First-principles data

r²SCAN predicts that InAlB10As12 in Cm has a theoretical band gap of 0.40 eV. GGA-PBE predicts that phosphorus replacing carbon (P_C) in CrTiC2 in R-3m (1/14 substitution) has a density of states within about 0.4 eV of the Fermi level of 0.544 states/eV per atom and a largest spin moment on one atom of 0.008 μB. GGA-PBEsol gives hydrogen replacing fluorine (H_F) in CrCaF4 in I4/mcm (1/16 substitution) a substitution energy of 4.47 eV. r²SCAN gives an alpha-SnS(010) slab in Pnma (4.0 Å thick layer) an ionization potential of 5.23 eV. Measurements on SnS (Pnma) find an ionisation energy of 4.71 eV (single crystal, 300 K, XPS). PBE+D3(BJ) predicts that NbSeTe in P-6m2 has a lattice constant a of 3.500 Å and a lattice constant c of 26.30 Å. GGA-PBEsol predicts that a hR3-CaSi2(10-11) slab (6.5 Å thick layer) has a theoretical band gap of 0.00 eV. In the lab, bulk CaSi2 (3-layer polytype, R-3m) shows a band gap of 0 eV (metallic, no gap). GGA-PBEsol gives a rock-salt HfC(001) slab (13.9 Å thick layer) a surface energy of 1.96 J/m². Measurements on HfC (phase not stated) find a mean surface energy of 2.13 J/m² (1723 K, multiphase equilibrium). r²SCAN predicts that a FeAsCl(010) slab in Pmn21 (22.9 Å thick layer) (remark: doubtful) has an electron affinity of 4.71 eV. GGA-PBEsol predicts that a neutral nitrogen vacancy defect (Vac_N) (site 1 of 3) in Al4N3P in P3m1 (32-atom simulation cell) has a mean outward shift of the defect site's first shell of neighbours of -0.115 Å and a largest shift of a host atom of 0.462 Å. GGA-PBE predicts that a neutral nitrogen vacancy defect (Vac_N) (site 6 of 6) in Al2GaN3 in Cm (24-atom simulation cell) (remark: doubtful) has a net spin moment of the cell of 0.458 μB and a largest spin moment on one atom of 0.056 μB. PBE+D3(BJ) predicts that a nanosheet of Ga3InSe2S2 in Pm (1-layer slab) has an ionization potential of 5.97 eV. PBEsol0 predicts that indium replacing silicon (In_Si) (next to 4 Si) in ordered Si0.625Ge0.375 in P-43m (doped with 20% indium) has a theoretical widest gap near the Fermi level of 0.245 eV and a theoretical gap between filled and empty levels of 0.000 eV. PET-OMat-S (machine-learned potential) gives an epsilon-In2S3(0001) slab (11.7 Å thick layer) a surface energy of 0.08 J/m². r²SCAN predicts that an Al3CuNiCo(010) slab in Amm2 (4.1 Å thick layer) has a density of states within about 0.2 eV of the Fermi level of 0.500 states/eV per atom. r²SCAN predicts that a CoW(11-20) slab in P-6m2 (6.7 Å thick layer) has a density of states within about 0.2 eV of the Fermi level of 0.843 states/eV per atom, a spin polarisation near the Fermi level of 12.12 % and a largest spin moment on one atom of 1.730 μB. rev-vdW-DF2 gives a sheet of In2TeSe in P63mc (2 layers) a mean electron mass of 0.14 electron masses. DFT-LDA predicts that a neutral cesium self-interstitial (Cs_i) in SnCs2I6 in Fm-3m (pure-element reservoirs, 36-atom supercell) (remark: doubtful: it includes the strain energy of another functional's geometry) has a defect formation energy of -3.08 eV. WC gives a neutral carbon-on-silicon antisite (C_Si) (site 2 of 3) in 6H-SiC (C-rich limit, 48-atom supercell) (remark: doubtful: it includes the strain energy of another functional's geometry) a defect formation energy of 2.89 eV. HSE gives Li3Ag3Cl5Br in P3m1 a theoretical widest gap near the Fermi level of 2.931 eV and a theoretical gap between filled and empty levels of 2.931 eV. GGA-PBEsol predicts that an ordered Hf0.5Zr0.5C(10-10) slab in R-3m (4.7 Å thick layer) has a work function of 3.91 eV. GGA-PBE predicts that B4P3N in Pm-3m has a density of states within about 0.4 eV of the Fermi level of 0.297 states/eV per atom and a highest zone-centre vibration of the computed cell of 524.3 cm⁻¹. PET-MAD-S 1.6 (machine-learned potential) predicts that the (100) surface of InGaN2 in Pmn21 (5.0 Å film) has a surface energy of 1.57 J/m². PW91 gives the (0001) surface of β-Si3N4 in P63/m (7.3 Å film) an electron affinity of 3.98 eV. Measurements on Si3N4 (amorphous) find an electron affinity of 2.1 eV. revTPSS predicts that Fe substituting for Pt in SnPtSe4 in Imma (1 in 4) (remark: doubtful: it includes the strain energy of another functional's geometry) has a substitution energy of 0.80 eV. GGA-PBEsol predicts that an ordered Si0.75Ge0.25(010) slab in Cc (H-terminated 10.0 Å slab) has an ionization potential of 4.12 eV. PET-OMat-S (machine-learned potential) predicts that AlGa3SbAs3 in R3m has a longitudinal speed of sound in a polycrystal of 4.657 km/s, a transverse speed of sound in a polycrystal of 2.741 km/s and an elastic Debye temperature of 308.2 K. GGA-PBE predicts that FePtNi in Imm2 has a volume of 13.0 Å³ per atom. GGA-PBEsol predicts that a neutral tin-on-silicon antisite (Sn_Si) (site 1 of 4) in ordered Sn0.125Si0.875 in P-4m2 (32-atom simulation cell) has a theoretical gap between filled and empty levels of 0.149 eV. r²SCAN gives Ni substituting for Pd (site 2 of 3) in Y3Pd4 in R-3 (1 in 16) a density of states within about 0.4 eV of the Fermi level of 0.489 states/eV per atom. DFT-LDA gives PbSnSeTe in I-4m2 a volume of 28.9 Å³ per atom. vdW-DF-C09 predicts that a neutral sulfur self-interstitial (S_i) in Zn2CdBeS4 in P3m1 (pure-element reservoirs, 32-atom supercell) (remark: doubtful: it includes the strain energy of another functional's geometry) has a defect formation energy of 1.07 eV. DFT-LDA predicts that CsTlClI in P4mm has a theoretical band gap of 2.57 eV.